DFT results

alabandite (manganese sulfide) was studied in DFT-r2SCAN (remark: not the ground state), where its volume equals 17.8 Å³/atom. In the lab, MnS (Fm-3m) shows a volume of 17.82 Å³/atom (diffraction).

Within DFT-PBE, gamma-CuBr (F-43m) (+1% biaxial strain in the (111) plane) is found to have a volume of 23.7 Å³/atom. Experimentally, unstrained CuBr (F-43m) has a volume of 23.03 Å³/atom (diffraction).

Mo<sub>2</sub>RhPt (Pmm2) (biaxially strained by -1.6% in the (100) plane) was studied in MACE-MPA-0 (machine-learned potential), where its volume equals 14.8 Å³/atom.

Cu<sub>2</sub>NiTi<sub>3</sub>S<sub>8</sub> (R-3m) (biaxially strained by -0.8% in the (0001) plane) was studied in CHGNet 0.3.0 (machine-learned potential), where its volume equals 17.3 Å³/atom.

Within non-SCC DFTB (tight binding), SiO<sub>2</sub> (silica) (Pna2<sub>1</sub>) (+2.4% [001] uniaxial strain) is found to have a volume of 14.2 Å³/atom. As measured, unstrained SiO2 (P3221) has a volume of 12.56 Å³/atom (298 K, diffraction).

ordered Sn<sub>0.125</sub>Ge<sub>0.125</sub>Si<sub>0.75</sub> (Amm2) (+1.6% [010] uniaxial strain) was studied in DFT-r2SCAN, where its volume equals 22.2 Å³/atom.

Within PET-OMat-S (machine-learned potential), LaLuAl<sub>2</sub>O<sub>6</sub> (I-42m) is found to have a volume of 10.6 Å³/atom.

Within DFT-PBE, ordered In<sub>0.25</sub>Ga<sub>0.75</sub>N (Pm-3m) is found to have a volume of 10.7 Å³/atom.